Calculated properties

Y2SnC [P63/mmc, #194], [11-20] axis strained uniaxially by -2.4%; r²SCAN; V/N: 22 Å³ per atom
RhSeSO8 [Cm, #8]; r²SCAN+D3(BJ) (remark: doubtful: it relaxed to a cell whose proportions differ from the given one's by over 8%); V/N: 13 Å³ per atom
mercury telluride [P63/mmc, #194], under 0.5 GPa pressure; optPBE-vdW; V/N: 37 Å³ per atom [measured: HgTe (F-43m) at ambient pressure: volume = 34.01 Å³/atom (diffraction)]
FeCu2Ga [Fm-3m], at 6 GPa; LAK; V/N: 13 Å³ per atom
V3Hf2Ta3C8 [P2/m, #10]; r²SCAN; V/N: 11 Å³ per atom
Ru8Ge [I4/mmm, #139]; SevenNet-l3i5 (machine-learned potential); V/N: 14 Å³ per atom
Al3BP4 [Amm2]; GFN1-xTB (tight binding); V/N: 19 Å³ per atom
GeSc2Se2Te2 [R-3m, #166]; rSCAN; V/N: 30 Å³ per atom
La4IrO7 [C2/m, #12], under 2 GPa pressure; PBEsol; V/N: 15 Å³ per atom
BaInO3 [Pm-3m, #221]; LDA; V/N: 14 Å³ per atom
FrKNaSb [P-3m1, #164]; r²SCAN; V/N: 44 Å³ per atom
Ag2SiSe3 [Cc]; HSE06; V/N: 25 Å³ per atom
ZnCd4S4Se [P1, #1]; HSE06; V/N: 25 Å³ per atom
RbKNaCuF6 [F-43m]; LAK; V/N: 14 Å³ per atom
WMoPAs3 [Cm, #8]; PET-OMat-S (machine-learned potential); V/N: 17 Å³ per atom
Nb3Sb2 [R-3m], at 2 GPa; PBEsol; V/N: 20 Å³ per atom
Nb2MnIn [P4/mmm, #123], -1.5% isotropic strain within the (001) plane; r²SCAN; V/N: 17 Å³ per atom
titanium(IV) nitride [Pnma, #62]; HSE06; V/N: 10 Å³ per atom
Fr2AsOF5 [I4mm, #107], under 1.5 GPa pressure; r²SCAN; V/N: 20 Å³ per atom
Sn2PtSe6 [C2/m, #12], +1% isotropic strain within the (001) plane; r²SCAN+rVV10; V/N: 25 Å³ per atom
Cd5Hg3S7Te [Cm, #8]; HSE06; V/N: 27 Å³ per atom
layered hexagonal MgMoN2; r²SCANh; V/N: 10 Å³ per atom [measured: volume = 9.68 Å³/atom (298 K, diffraction)]
InGaAl2N3P [Cm, #8]; r²SCAN; V/N: 14 Å³ per atom
MnSiAl2 [I4/mmm, #139]; HSE06 (remark: doubtful); V/N: 15 Å³ per atom
AgFe2SbTe4 [Ama2, #40]; r²SCAN (remark: not the ground state); V/N: 32 Å³ per atom
Zr2IrNi [Amm2, #38]; PET-OMat-S (machine-learned potential); V/N: 18 Å³ per atom
Ga2AlPSe3 [Cm]; TM; V/N: 23 Å³ per atom
Nb2CoIrSi2 [P-4m2]; r²SCAN; V/N: 16 Å³ per atom
NaSrZrBiO6 [F-43m, #216]; r²SCAN; V/N: 14 Å³ per atom
MoPd3Si5 [P3m1]; r²SCAN; V/N: 16 Å³ per atom
FeSn2TaO8 [Immm, #71]; r²SCAN (remark: not the ground state); V/N: 12 Å³ per atom
Cr3Al2B2 [Cmmm], +1% biaxial strain in the (001) plane; PET-OMat-S (machine-learned potential) (remark: not the ground state); V/N: 11 Å³ per atom